Within SevenNet-l3i5 (machine-learned potential), Fe3Al2Si (space group P-3m1) (remark: without LO-TO splitting) is found to have a maximum zone-center phonon frequency (no LO-TO splitting) of 397 cm-1.
Ta6CrOsRu4 (space group Immm) was studied in PET-OMat-S (machine-learned potential) (remark: without LO-TO splitting), where its maximum zone-center phonon frequency (no LO-TO splitting) equals 246 cm-1.
Within PET-OMAD-S (machine-learned potential), KCu3S2 (space group R-3m) (remark: without LO-TO splitting) is found to have a maximum zone-center phonon frequency (no LO-TO splitting) of 233 cm-1.
Within SevenNet-l3i5 (machine-learned potential), Hg2Zn2S3Te (space group Cm) (remark: without LO-TO splitting) is found to have a maximum zone-center phonon frequency (no LO-TO splitting) of 289 cm-1.
ZrB2C (space group R-3m) (on the lattice of UB2C) was studied in r2SCAN (remark: without LO-TO splitting), where its maximum zone-center phonon frequency (no LO-TO splitting) equals 1226 cm-1.
Within PBEsol, Rh3Pt2Ni (space group C2/m) (remark: without LO-TO splitting) is found to have a maximum zone-center phonon frequency (no LO-TO splitting) of 252 cm-1.
C5Cl2BrI2N (space group P2_1/c) was studied in HSE06+D3(BJ) (remark: without LO-TO splitting), where its maximum zone-center phonon frequency (no LO-TO splitting) equals 1554 cm-1.
Within PET-MAD-S 1.6+D3(BJ) (machine-learned potential), Rb2Li2ZrS4 (space group C222) (remark: without LO-TO splitting) is found to have a maximum zone-center phonon frequency (no LO-TO splitting) of 464 cm-1.
PbSrAsBr (space group R3m) was studied in rev-vdW-DF2 (remark: without LO-TO splitting), where its maximum zone-center phonon frequency (no LO-TO splitting) equals 168 cm-1.
SrPtH4 (space group Immm) was studied in PET-OMat-S (machine-learned potential) (remark: without LO-TO splitting), where its maximum zone-center phonon frequency (no LO-TO splitting) equals 2075 cm-1.
Ba2Ca2LiZn (space group Amm2) was studied in PET-OMat-S (machine-learned potential) (remark: without LO-TO splitting), where its maximum zone-center phonon frequency (no LO-TO splitting) equals 302 cm-1.
Zr4Te3SeH4I4 (space group R3m) was studied in rVV10 (remark: without LO-TO splitting), where its maximum zone-center phonon frequency (no LO-TO splitting) equals 1024 cm-1.
germyl chloride (space group Cmc2_1) was studied in r2SCAN+D3(BJ) (remark: without LO-TO splitting), where its maximum zone-center phonon frequency (no LO-TO splitting) equals 2228 cm-1.
Cd3ZnS2Te2 (space group Pmm2) was studied in PET-MAD-S 1.6 (machine-learned potential) (remark: without LO-TO splitting), where its maximum zone-center phonon frequency (no LO-TO splitting) equals 268 cm-1.
B2PAs (space group R3m) ((10-10) in-plane biaxial strain of +2.4%) was studied in PBEsol (remark: without LO-TO splitting), where its maximum zone-center phonon frequency (no LO-TO splitting) equals 738 cm-1.
YSb2O4Cl (space group P4/mmm) was studied in PBEsol (remark: without LO-TO splitting), where its maximum zone-center phonon frequency (no LO-TO splitting) equals 552 cm-1.
Within SevenNet-0 (machine-learned potential), Au2Cr2O7 (space group C2/m) (remark: doubtful: it relaxed to a cell whose proportions differ from the given one's by over 8%; without LO-TO splitting) is found to have a maximum zone-center phonon frequency (no LO-TO splitting) of 626 cm-1.
NaAuI6 (space group P-1) was studied in PBEsol (remark: without LO-TO splitting), where its maximum zone-center phonon frequency (no LO-TO splitting) equals 182 cm-1.
MgNb2Pt9 (space group P4/mmm) was studied in PBEsol (remark: without LO-TO splitting), where its maximum zone-center phonon frequency (no LO-TO splitting) equals 283 cm-1.
Ba2BiSbO6 (space group C2/m) was studied in PBEsol (remark: without LO-TO splitting), where its maximum zone-center phonon frequency (no LO-TO splitting) equals 663 cm-1.
Within PBEsol, AlW5 (space group C2/m) (remark: without LO-TO splitting) is found to have a maximum zone-center phonon frequency (no LO-TO splitting) of 323 cm-1.
URhSi5 (space group P4/mmm) was studied in r2SCAN (remark: without LO-TO splitting), where its maximum zone-center phonon frequency (no LO-TO splitting) equals 338 cm-1.
Within LDA, carbon oxysulfide (space group R3m) (at p = 2 GPa) (remark: without LO-TO splitting) is found to have a maximum zone-center phonon frequency (no LO-TO splitting) of 2029 cm-1. In the lab, COS (R3m) shows a highest zone-centre phonon of 2004 cm⁻¹ (film, 65 K, infrared transmission at normal incidence).
Ga3Al5N7P (space group P3m1) was studied in PET-MAD-S 1.6 (machine-learned potential) (remark: without LO-TO splitting), where its maximum zone-center phonon frequency (no LO-TO splitting) equals 829 cm-1.
Ge4Si7C (space group P3m1) was studied in GFN1-xTB (tight binding) (remark: without LO-TO splitting), where its maximum zone-center phonon frequency (no LO-TO splitting) equals 507 cm-1.
Ga6NAs5 (space group P3m1) was studied in PET-OMat-S (machine-learned potential) (remark: without LO-TO splitting), where its maximum zone-center phonon frequency (no LO-TO splitting) equals 550 cm-1.
Within PET-MAD-S 1.6 (machine-learned potential), Ag7Al (space group P-1) (remark: without LO-TO splitting) is found to have a maximum zone-center phonon frequency (no LO-TO splitting) of 195 cm-1.
CSe2 (space group Pa-3) (at 1.5 GPa) was studied in vdW-DF2 (remark: without LO-TO splitting), where its maximum zone-center phonon frequency (no LO-TO splitting) equals 1212 cm-1.
Within PET-OMat-S (machine-learned potential), Re2CrMn3 (space group R-3m) (remark: without LO-TO splitting) is found to have a maximum zone-center phonon frequency (no LO-TO splitting) of 341 cm-1.
PbGeSi4N8 (space group I-4) was studied in PBEsol (remark: without LO-TO splitting), where its maximum zone-center phonon frequency (no LO-TO splitting) equals 972 cm-1.
Within HSE06, MnNbZn6 (space group P4/mmm) (remark: without LO-TO splitting) is found to have a maximum zone-center phonon frequency (no LO-TO splitting) of 231 cm-1.
Within PBEsol, Rb2TiBr4I2 (space group C2/m) (remark: without LO-TO splitting) is found to have a maximum zone-center phonon frequency (no LO-TO splitting) of 259 cm-1.